Computed values

trigonal Cs$_{2}$Ge$_{3}$I$_{9}$Rb (No. 164), keeping the Cs$_{2}$RbSn$_{3}$I$_{9}$ lattice by DFT (PBE) => calculated band gap 1.04 eV
CoI2 (P-3m1), at 0.5 GPa by DFT-LDA => calculated band gap 0.00 eV
orthorhombic O$_{6}$Sr$_{2}$TiZr (No. 38) by PBEsol+U => calculated band gap 3.02 eV
rhombohedral antimony tritelluride (No. 166) by PBE+D4 => calculated band gap 0.00 eV; vs observed: band gap 0.28 eV
Y2HfZrO7 (Cm), on the lattice of Y2HfTiO7 by AM05 => calculated band gap 3.70 eV
orthorhombic Al$_{2}$LaO$_{6}$Y (No. 44) by WC => calculated band gap 4.12 eV
α-PbO (P4/nmm), -1.5% biaxial strain in the (001) plane, other dimensions held by HSE06 hybrid DFT => calculated band gap 1.77 eV; vs observed: unstrained PbO (tetragonal alpha-PbO, P4/nmm): band gap 1.9 eV (optical measurement)
Sr2CP2Cl2 (C2/m), -3% biaxial strain in the (001) plane by DFT (PBE) => calculated band gap 1.52 eV
cubic scandium mononitride by rSCAN => calculated band gap 0.36 eV; vs observed: band gap 0.9 eV
GeBiSbTe4, two-dimensional (2D) nanosheet, in-plane uniaxial ε = -2%, ⊥ shortest lattice translation by DFT-LDA => calculated band gap 0.33 eV
monoclinic hafnium dioxide (No. 12) by HSE06@PBE => calculated band gap 6.80 eV; vs observed: HfO2 (amorphous): band gap 5.7 eV (electron energy loss spectroscopy)
tetragonal Se$_{4}$SnZr (No. 82) by r2SCAN meta-GGA => calculated band gap 1.23 eV
tetragonal HZO (No. 123) by DFT (PBE) => calculated band gap 3.42 eV
RuCo2NiSi8 (Cmmm) by r2SCAN meta-GGA => calculated band gap 0.00 eV
Sn4Se5S3 (Cm) by HSE06@PBE => calculated band gap 1.03 eV
LaY2ScO6 (R3), +2% uniaxial strain along [11-20] by r2SCAN meta-GGA => calculated band gap 4.77 eV
hexagonal MoS$_{4}$W (No. 187), at 0.5 GPa by PBE+D3(BJ) => calculated band gap 0.77 eV; vs observed: MoS4W (alloy, P63/mmc) at ambient pressure: band gap 1.4 eV (photoluminescence at ambient conditions)
hexagonal O$_{8}$Sn$_{3}$Zn$_{2}$ (No. 186), (0001) biaxial strain, ε = -2% by HSE06@PBE => calculated band gap 3.41 eV
tetragonal CaHf$_{2}$O$_{6}$Sr (No. 123), keeping the SrCaTi$_{2}$O$_{6}$ lattice by TPSS => calculated band gap 4.03 eV
trigonal IKMgNiO$_{6}$ (No. 149), +3.6% biaxial (0001) strain at constant perpendicular cell length by HSEsol => calculated band gap 3.77 eV
rhombohedral AsIZn$_{2}$ (No. 160) by rSCAN => calculated band gap 0.77 eV
orthorhombic CoPtRuTa (No. 47), at 7.5 GPa by DFT-LDA => calculated band gap 0.00 eV
rhombohedral C$_{4}$GePb$_{5}$ (No. 160), at 0.5 GPa by DFT (PBEsol) => calculated band gap 0.00 eV
tetragonal SSeZn$_{2}$ (No. 115) by HSE06@PBE => calculated band gap 2.73 eV
trigonal Cd$_{2}$SeTe (No. 156) by HSE06@PBE => calculated band gap 0.92 eV
Fe2PtNi9 (Cmmm), +1.6% uniaxial strain along [100] by DFT (PBEsol) => calculated band gap 0.00 eV
YSi2NbO8 (I-4) by HSE06@PBE => calculated band gap 4.84 eV
orthorhombic CaO$_{6}$SrTi$_{2}$ (No. 65), (001) biaxial strain, ε = -2% by r2SCAN meta-GGA => calculated band gap 2.36 eV
trigonal Ga$_{6}$In$_{6}$S$_{2}$Se$_{9}$Te (No. 157), (0001) biaxial strain, ε = +2.4% by HSE06@PBE => calculated band gap 0.71 eV
NbC (F-43m), +0.75% uniaxial strain along [111] by DFT (PBE) => calculated band gap 0.00 eV; vs observed: unstrained NbC (NaCl type, Fm-3m): band gap 0 eV (a metal, no gap)
CSi3 (C2) by PBE+SOC => calculated band gap 0.00 eV
monoclinic GeHfN$_{8}$Si$_{4}$ (No. 6) by DFT (PBE) => calculated band gap 2.82 eV